Simulation summary

| Formula | Symmetry | System | Functional | Remark | Result | lab value |
|---|---|---|---|---|---|---|
| Sn2PtSe6 | P-3m1 | on the lattice of Sn2PtS6 | BEEF-vdW | - | modulus of rigidity (Hill average) 18.83 GPa; Hill-averaged Young's modulus 49.02 GPa; stiffness matrix element C11 137.0 GPa; stiffness matrix element C12 46.47 GPa; stiffness matrix element C13 19.66 GPa | - |
| C54 titanium digermanide | Fddd, #70 | +1% biaxial strain in the (010) plane | rVV10+SOC | - | density of states N(E) averaged over approximately EF ± 0.2 eV 0.408 states/eV per atom; strain energy per atom 3.049 meV atom⁻¹; mean in-plane stress σ∥ (positive = tensile) 2.892 GPa | - |
| Sr2ScAuO6 | Fm-3m, #225 | at 9 GPa | HSE06 | - | computed Eg (direct) 3.532 eV | - |
| bismuth nickelate | R-3c, #167 | - | r2SCAN | - | density of states N(E) averaged over approximately EF ± 0.2 eV 0.378 states/eV per atom | - |
| orthorhombic perovskite magnesium metagermanate | - | - | r2SCAN | - | electron band mass 0.40 m_e | - |
| C2N2Se | Cmce, #64 | at 2 GPa | SCAN+rVV10 | - | computed Eg (direct) 3.521 eV | - |
| Pb2H2Cl4 | P21/c, #14 | - | r2SCAN+rVV10 | - | orientationally averaged effective hole mass (harmonic average) 1.217 m_e | - |
| Ca2MgPt4Ge3 | P-4m2, #115 | - | MACE-MPA-0 (machine-learned potential) | - | enthalpy of formation -0.83 eV atom⁻¹ | - |
| C8H7SbTe2 | P21, #4 | -1% biaxial strain in the (001) plane | vdW-DF2 | - | computed band-gap energy 0.64 eV | - |
| Mg2SOCl2 | C2 | - | r2SCAN+D3(BJ) | doubtful | orientationally averaged effective hole mass (harmonic average) 1.269 m_e | - |
| KCu4S3 | P4/mmm, #123 | -2% biaxial strain in the (001) plane | HSE03 | - | computed band-gap energy 0.00 eV | unstrained KCu4S3 (P4/mmm): band gap = 0 eV (metallic, no gap) |
| Sr2PdLi | P4/mmm | - | PBEsol | - | density of states N(E) averaged over approximately EF ± 0.2 eV 0.716 states/eV per atom; average Fermi velocity 4.553 10⁵ m/s | - |